Simulation summary

TaNbN2 in Imm2, (010) surface, 4.3 Å film | HSE06 | calculated energy gap: 0.00 eV
Janus SnSSe in P3m1, two-dimensional structure, 2 monolayers | LDA (remark: doubtful) | ionisation energy: 6.06 eV
Cu4SnP10 in R3m, Se_P defect (site 1 of 4), 1/20 substitution | r2SCAN+rVV10 (remark: doubtful: it includes the strain energy of another functional's geometry) | substitution energy E_sub: 0.96 eV
ordered Nb3Al0.5Ga0.5 in Pm-3 | PBEsol | mean density of states in a window of roughly ±0.4 eV centred on EF: 1.255 states/eV per atom | Nb3Al–Nb3Ga mixing energy (Pm-3n endmembers as reference): -3.491 meV/atom
MoCrAl in I4mm, (110) surface, 4.3 Å film | PBE (remark: doubtful) | work function: 4.70 eV
LiScS2 in R-3m | PBE0 | calculated widest band gap in the vicinity of the Fermi level: 3.233 eV | calculated electronic gap between occupied and empty levels: 3.233 eV
(110) Cs2SnBr2I4 surface in Imm2, 19.8 Å thin film | PET-OMat-S (machine-learned potential) | specific surface energy: 0.02 J/m2
(11-20) In3Al2P3As2 surface in R3m, 8.2 Å thin film | PBEsol+D3(BJ) | conduction band minimum below the vacuum level: 4.17 eV
ordered Mg0.5Zn0.5O in P3m1, Mg_Zn[0] defect, 36-atom host supercell, chemical potentials taken from the elemental phases | PBE+D3(BJ) (remark: doubtful: it includes the strain energy of another functional's geometry) | energy of formation: -2.41 eV
Ruddlesden-Popper Ba2RuO4 | PBE | unit-cell parameter a: 4.015 Å | lattice constant c: 13.56 Å | ρ_calc: 6.681 g/cc | mean distance to the closest neighbouring atom: 2.234 Å | minimum interatomic distance: 2.008 Å [expt.: a = 3.99, c = 13.43 Å (powder, X-ray diffraction)]
SnSi7C6Ge2 in Pm | PBEsol | mean density of states in a window of roughly ±0.4 eV centred on EF: 0.125 states/eV per atom
ScGe2SbSe5 in P3m1, two-dimensional structure, 1L | r2SCAN (remark: doubtful) | ionisation energy: 6.40 eV
LaYPt4Si4 in Cmmm, V_Pt[0] defect (site 1 of 2), 30-atom host supercell, chemical potentials taken from the elemental phases | r2SCAN (remark: doubtful: it includes the strain energy of another functional's geometry) | energy of formation: 3.31 eV
ordered TiSe1.5Te0.5 in P3m1 | LDA | mean density of states in a window of roughly ±0.4 eV centred on EF: 0.618 states/eV per atom
(11-20) AlN surface, 7.8 Å thin film | HSE06@PBE | calculated energy gap: 4.02 eV [expt.: bulk AlN (wurtzite, P63mc): band gap = 6.2 eV (298 K)]
(10-10) hexagonal Pd2Ge surface, 5.8 Å thin film | PBE | work function: 4.46 eV
(11-20) CaHgF2I2 surface in R-3m, 5.9 Å thin film | PET-MAD-S 1.6 (machine-learned potential) | specific surface energy: 0.15 J/m2
(11-20) AgAl surface in P-6m2, 10.2 Å thin film | PET-MAD-S 1.6 (machine-learned potential) | specific surface energy: 1.05 J/m2
Ba3Zn2As4 in C2/m, (010) surface, 4.5 Å film | PBE+D3(BJ) | ionisation energy: 2.67 eV
TiS2 in P-3m1, two-dimensional structure, 3 monolayers | optB88-vdW | work function: 5.89 eV
GeHf5N8 in Pm | SevenNet-l3i5 (machine-learned potential) | E_f: -1.30 eV atom⁻¹
YScTa2O8 in P2, neutral Sc-on-Ta antisite (site 2 of 2), 24-atom cell, from the pure elements | PBEsol | energy of formation: 4.17 eV
MgCu2ZnO4 in Pmmm | HSE06 | calculated energy gap: 0.00 eV
SnSi3C2Ge2 in Pmm2, B_C defect (next to 4 Si), 1/8 substitution | PBEsol | mean density of states in a window of roughly ±0.4 eV centred on EF: 0.238 states/eV per atom